DFT results

Crystal & Space group & Case & Method & Remark & Result & measured \\
\hline
WC-type NbN & - & (10$\bar{1}$0) biaxial strain, ε = -1% & PBEsol & - & N(E) within ~0.2 eV of E$_F$ 0.128 states/eV per atom; unscreened plasma energy averaged over polarisation directions 1.790 eV; mean ρ$_0$ × λ over crystal directions 52.81 10⁻¹⁶ Ω m²; strain energy per atom 5.000 meV/atom; avg. in-plane stress (+ = tension) -7.645 GPa & NbN (Fm-3m): plasma energy = 9.15 eV (film, Drude-Lorentz fit to a published dielectric function) \\
RbLi2As & R-3m & - & PET-MAD-S 1.6 (machine-learned potential) & - & c$_{44}$ 5.19 GPa; ν$_H$ 0.211 & - \\
orthorhombic BaAl$_2$S$_2$Se$_2$ & Cccm, #66 & - & r2SCAN & - & harmonic mean of the directional hole effective masses 0.760 m₀ & - \\
rhombohedral CaTaN$_2$ & R$\bar{3}$m, #166 & - & PET-MAD-S 1.6 (machine-learned potential) & without LO-TO splitting & highest-frequency Γ mode without LO–TO splitting 653 1/cm & - \\
tetragonal MgSc$_2$Pd$_3$ & P4/mmm, #123 & - & HSE06 & - & mean atomic volume 17 Å3/atom & - \\
Hf3TiIn & Imm2 & +1% uniaxial strain along [100] & LDA & - & N(E) within ~0.2 eV of E$_F$ 1.148 states/eV per atom; strain energy per atom 0.153 meV/atom; uniaxial normal stress (compression negative) 0.649 GPa & - \\
Mg2AuNi & P4/mmm & - & PET-OMat-S (machine-learned potential) & - & frequency of the lowest Γ-point optical mode (negative values denote imaginary frequencies) 71.05 1/cm & - \\
cubic CoPd$_7$ & Fm$\bar{3}$m, #225 & - & PBEsol+SOC & doubtful & magnetic moment per atom 0.6 μB per atom & - \\